First-principles data

[r2SCAN + SOC] KNaThF₆ [P3̄]: r2SCAN band gap with spin-orbit coupling = 7.34 eV
[r2SCAN + SOC] Al₂SiTe [I4̄2d]: r2SCAN band gap with spin-orbit coupling = 1.16 eV
[r2SCAN + SOC] C₁₈H₂₆N₄O₁₀S₂ [P1̄]: r2SCAN band gap with spin-orbit coupling = 3.20 eV
[r2SCAN + SOC] RbYBe₂Br₈ [R3̄]: r2SCAN band gap with spin-orbit coupling = 3.54 eV
[r2SCAN + SOC] SnI₂O₆F₂ [P2₁]: r2SCAN band gap with spin-orbit coupling = 3.98 eV; vs measured: band gap = 4.08 eV
[r2SCAN + SOC] BaAg₂TiSe₃S [P1]: r2SCAN band gap with spin-orbit coupling = 0.73 eV
[r2SCAN + SOC] AgGe₂BO₆ [C2/c]: r2SCAN band gap with spin-orbit coupling = 2.20 eV
[r2SCAN + SOC] C₁₇H₂₃NO₄ [P1]: r2SCAN band gap with spin-orbit coupling = 4.16 eV
[r2SCAN + SOC] KRhBeH₆ [P312]: r2SCAN band gap with spin-orbit coupling = 1.92 eV
[r2SCAN + SOC] KLiPtCl₆ [P312]: r2SCAN band gap with spin-orbit coupling = 2.22 eV
[r2SCAN + SOC] LaYS3 [P21/m]: r2SCAN band gap with spin-orbit coupling = 1.22 eV
[r2SCAN + SOC] C₁₃H₁₃OP [Pc]: r2SCAN band gap with spin-orbit coupling = 3.88 eV